First-principles data

- Co3PtSi4 (Pm): GFN1-xTB (tight binding) bulk modulus 166 GPa
- ThCr2Si2 (I4/mmm), +3% biaxial strain in the (001) plane, other dimensions held: GGA-PBEsol mean distance to the nearest neighbour 2.614 Å, shortest distance from Th to its first shell of neighbours 3.186 Å, longest distance from Th to its first shell of neighbours 3.316 Å
- Co2PdNi3 (P3m1): EAM (force field) volume 11.8 Å³/atom
- HfZrCuP (P21/m): GGA-PBEsol density of states within about 0.2 eV of the Fermi level 0.655 states/eV per atom
- full-Heusler Cu2InMn: PW91 volume 14.9 Å³/atom [experiment: volume = 15.02 Å³/atom (diffraction)]
- CoCrF4 (Cmmm): SevenNet-l3i5 (machine-learned potential) (remark: without LO-TO splitting) highest zone-center phonon 435 cm-1
- Br4Na2Zn (Pnma), -1.6% biaxial strain in the (001) plane: GGA-PBEsol electron effective mass 0.35 m_e
- N5Ti4Zr (I4/m), -2.4% uniaxial strain along [100]: GGA-PBE volume 10.0 Å³/atom
- PbSnSSe (Pmm2): r²SCAN (remark: without LO-TO splitting) highest zone-center phonon 175 cm-1
- Ge2O6TiZr (Fm-3m): BLYP (remark: without LO-TO splitting) highest zone-center phonon 831 cm-1
- SnSi7Ge8 (Cm): GGA-PBE electron effective mass 0.12 m_e
- wurtzite cadmium(II) sulfide, +2% biaxial strain in the (0001) plane: GGA-PBEsol calculated band gap 1.03 eV [experiment: unstrained CdS (P63mc): band gap = 2.42 eV]
- CoIn2Li4Zn (R3m), +0.8% biaxial strain in the (10-10) plane: GGA-PBEsol lattice constant c 21.92 Å, density 5.155 g/cm³, mean distance to the nearest neighbour 2.651 Å, shortest distance from In to its first shell of neighbours 2.607 Å, longest distance from In to its first shell of neighbours 3.232 Å, strain normal to the (10-10) plane -0.469 %
- AuInPdZr (P4mm): SCAN density of states within about 0.2 eV of the Fermi level 0.347 states/eV per atom, mean Fermi velocity 6.647 10⁵ m/s
- AgAuCd2 (Fm-3m): r²SCAN+D3(BJ) bulk modulus 108 GPa
- ferroelectric sodium nitrite, +1.6% uniaxial strain along [001]: GGA-PBEsol volume 13.4 Å³/atom [experiment: unstrained NaNO2 (Imm2): volume = 13.83 Å³/atom (diffraction)]
- SnS2, sheet, +1% uniaxial strain along a shortest lattice vector: r²SCAN+D3(BJ) energy relative to the unstrained cell 0.890 meV/atom, uniaxial stress, positive in tension 0.729 N/m
- AlGaIn2Se6 (P-6m2): SevenNet-l3i5 (machine-learned potential) formation energy -0.46 eV/atom
- Na2PbCuBr6 (Fm-3m): r²SCAN (remark: doubtful) density of states within about 0.2 eV of the Fermi level 0.188 states/eV per atom
- CeH4Pr (R-3m): PET-OMat-S (machine-learned potential) shear modulus (Hill average) 33.07 GPa, Young's modulus (Hill average) 84.19 GPa, elastic constant C11 115.2 GPa, elastic constant C12 39.95 GPa, elastic constant C13 29.31 GPa, elastic constant C33 128.3 GPa
- MgZnO2 (R-3m): GGA-PBEsol electron effective mass 0.26 m_e
- Ag2BaTe4Zr (Cmm2), +1% uniaxial strain along [010]: B3LYP calculated band gap 2.42 eV
- PtS2Se2Zr (P-3m1): optB88-vdW density of states within about 0.4 eV of the Fermi level 0.152 states/eV per atom
- CoNiSi (F-43m): PET-OMat-S (machine-learned potential) bulk modulus 161 GPa
- Co3Fe (Pm-3m), on the lattice of Pt3Fe: EAM (force field) (remark: without LO-TO splitting) highest zone-center phonon 175 cm-1
- Pb2ZnSTe2 (P3m1): GGA-PBE (remark: doubtful) electron effective mass 0.22 m_e
- Mo4TaTiW2 (P4/mmm), +2.25% biaxial strain in the (001) plane: LDA density of states within about 0.2 eV of the Fermi level 0.579 states/eV per atom, energy relative to the unstrained cell 24.14 meV/atom, mean in-plane stress, positive in tension 11.16 GPa
- A15 Nb3Pt (Pm-3n), +1.5% biaxial strain in the (111) plane: GGA-PBEsol density of states within about 0.2 eV of the Fermi level 1.218 states/eV per atom, energy relative to the unstrained cell 6.595 meV/atom, mean in-plane stress, positive in tension 4.226 GPa
- LuPtSn (P-62m), +3% biaxial strain in the (0001) plane: r²SCAN density of states within about 0.2 eV of the Fermi level 0.289 states/eV per atom, mean in-plane stress, positive in tension 3.652 GPa
- Be (P63/mmc), -1.6% biaxial strain in the (0001) plane: optB86b-vdW volume 7.8 Å³/atom [experiment: unstrained Be (P63/mmc): volume = 8.11 Å³/atom (diffraction)]
- Hf2N2Se (P-3m1), on the lattice of Hf2N2S: GGA-PBEsol calculated smallest direct gap 1.714 eV
- Co6Ge6Hf (P6/mmm), -2.4% biaxial strain in the (0001) plane: GGA-PBEsol lattice constant a 4.860 Å, lattice constant c 7.783 Å, density 10.10 g/cm³, mean distance to the nearest neighbour 2.430 Å, shortest distance from Hf to its first shell of neighbours 2.643 Å, longest distance from Hf to its first shell of neighbours 3.108 Å